DFT results

We ran DFT-r2SCAN on SrTiO2F (Pnma, No. 62) and found that its average volume per atom is 12.8 Å^3/atom.
When a Mn3B(041) slab (Cmcm, No. 63) is calculated with DFT-r2SCAN, the E_vac − EF is 4.04 eV.
When a hexagonal close-packed Zr(10-12) slab is calculated with DFT-r2SCAN, the surface formation energy is 1.84 J m⁻². Experimentally, Zr (α (hcp), P63/mmc) has a mean surface energy of 1.9 J/m².
We ran r²SCAN+rVV10 on Tm2MgCS2 (P-3m1, No. 164) (remark: 4f moments left out) and found that its magnetic moment is 0.00 μ_B/atom.
We ran DFT-r2SCAN on BaAg2GeS4 (I-42m, No. 121) and found that its average volume per atom is 23.7 Å^3/atom. In experiments on BaAg2GeS4 (I-42m), the volume is 23.36 Å³/atom (diffraction).
We ran DFT-r2SCAN on the (20-23) surface of ZrVZn4 (P63mc) and found that its surface formation energy is 1.84 J m⁻².
When Na2HfO3 (C2/m, No. 12) is calculated with r²SCAN+rVV10, the G-modulus is 65 GPa and the Young's modulus is 160 GPa.
When a neutral Zn vacancy in TlAg2Zn2(AsO4)3 (C2/c) is calculated with DFT-r2SCAN (remark: unsure), the net moment change per monovacancy (ΔM_vac) is 0.00 μ_B.
We ran HSEsol on LiBa24Sb6I29 (C2/m, No. 12) and found that its calculated band gap with SOC is 0.88 eV, its mass per unit volume is 4.30 g/cm³ and its energy relative to competing phases is 46 meV atom⁻¹.
When Sc2GaAlO6 (P31m) is calculated with HSE06+D3, the average volume per atom is 10.3 Å^3/atom.
We ran r²SCAN+rVV10 on the (100) surface of LiHg2InS4 (I-4) and found that its surface formation energy is 0.72 J m⁻².
We ran DFT-r2SCAN on LiInF4 (Pbcn, No. 60) and found that its bulk modulus is 73 GPa.
We ran DFT-r2SCAN on a La3Ni2RuAl3(10-10) slab (P-62m, No. 189) (non-spin-polarized) and found that its surface formation energy is 1.05 J m⁻².
When SrAl4O7 (P63/m) is calculated with HSE06 with spin-orbit coupling where it matters, over all directions, the me* is 0.47 m0.
When In2Se3 (P31m) is calculated with r²SCAN+rVV10, the mass per unit volume is 5.60 g/cm³, the energy relative to competing phases is 41 meV atom⁻¹ and the E_coh per atom is 3.31 eV per atom. In experiments on In2Se3 (phase not stated), the density is 5.7 g/cm³ and the cohesive energy is 3.05 eV per atom (heats of formation).
We ran DFT-HSE06 on stannite Cu2ZnGeSe4 and found that its ΔEf is -0.49 eV per atom.
When a Ba7Nb2O12(10-10) slab (R32, No. 155) is calculated with DFT-r2SCAN, the IP is 4.01 eV.
When Ni2Pt4AgAu3 (C2/m, No. 12) is calculated with r²SCAN+rVV10 (remark: the magnetic order is undecided), the magnetic moment is 0.00 μ_B/atom.
When BaCu2GeSe2S2 (P3_121, No. 152) is calculated with DFT-r2SCAN, the magnetic moment is 0.00 μ_B/atom.
When Ag2Cu2MgCdSi2Te8 (P1) is calculated with DD-r²SCANH with spin-orbit coupling, the calculated band gap Eg is 1.61 eV.
When Y16ZnSi11 (P-4, No. 81) is calculated with DFT-r2SCAN, the G-modulus is 43 GPa and the Young's modulus is 108 GPa.
We ran r²SCAN+U on orthorhombic WO2 (Pnma, No. 62) and found that its bulk modulus is 239 GPa.
We ran DFT-r2SCAN on an YOsIr(311) slab (Amm2, No. 38) and found that its surface formation energy is 2.17 J m⁻².
We ran DFT-r2SCAN on a neutral N vacancy in Gd2FeN3 (Immm) and found that its net moment change per monovacancy (ΔM_vac) is 0.00 μ_B.